Computed values

We ran PET-OMat-S (machine-learned potential) on Pb7Si (P-43m) and found that its average volume per atom is 40 Å³ per atom.

When Al (R-3m) is calculated with r²SCAN, the average volume per atom is 16 Å³ per atom. In the lab, Al (Fm-3m) shows a volume of 16.60 Å³/atom (diffraction).

We ran PET-OMAD-S (machine-learned potential) on TiCuSiP (P4/nmm) and found that its average volume per atom is 13 Å³ per atom.

We ran PET-OMat-S (machine-learned potential) on TlRhNbLi (F-43m) and found that its average volume per atom is 16 Å³ per atom.